Simulation summary

Crystal & Space group & Case & Method & Remark & Result & measured \\
\hline
orthorhombic RuTiBa$_2$O$_6$ & Amm2, orthorhombic & - & WC & doubtful: it includes the strain energy of another functional's geometry & formation energy -2.5 eV/atom & - \\
rhombohedral MoTiLi$_2$O$_6$ & R3, rhombohedral & - & PBEsol & - & calculated band gap 3.2 eV & - \\
CuAu-ordered GaP$_{0.5}$As$_{0.5}$ & P$\bar{4}$m2, tetragonal & - & r2SCAN & - & volume 21 Å³/atom & - \\
tetragonal InTh$_2$H$_4$ & I4/mcm, tetragonal & - & r2SCAN & - & elastic constant C33 219.2 GPa; elastic constant C44 58.77 GPa; Poisson's ratio (Hill average) 0.235; longitudinal speed of sound in a polycrystal 4.348 km/s; transverse speed of sound in a polycrystal 2.560 km/s; elastic Debye temperature 348.9 K & - \\
hexagonal GaN & P6$_3$/mmc, hexagonal & at 1.5 GPa & LDA & - & volume 14 Å³/atom & GaN (P63mc) at ambient pressure: volume = 11.52 Å³/atom (diffraction) \\
tetragonal ordered MnSe$_{0.25}$Te$_{0.75}$ & P4mm, tetragonal & -0.5% equibiaxial strain in (001) & rev-vdW-DF2 & - & strain normal to the (001) plane 0.468 % & - \\
orthorhombic ordered AgNaCl$_{1.5}$Br$_{0.5}$ & Pmm2, orthorhombic & - & PBE & - & volume 24 Å³/atom & - \\
NbS2 & - & sheet, +3% biaxial strain in its plane & PBE & - & work function 6.1 eV & - \\
MnP-type ZrTe & Pnma & - & MACE-MPA-0 (machine-learned potential) & - & formation energy -0.9 eV/atom & - \\
MgTe & P63mc & - & HSE06@PBE & - & calculated smallest direct gap 3.255 eV & MgTe (F-43m): band gap = 3.6 eV \\
monoclinic PdPtGeSi & P2$_1$, monoclinic & - & PET-OMat-S (machine-learned potential) & - & volume 17 Å³/atom & - \\
monoclinic ordered Al$_{0.5}$Ga$_{1.5}$O$_3$ & Cm, monoclinic & - & MACE-MPA-0+D3(BJ) (machine-learned potential) & - & bulk modulus 168 GPa & - \\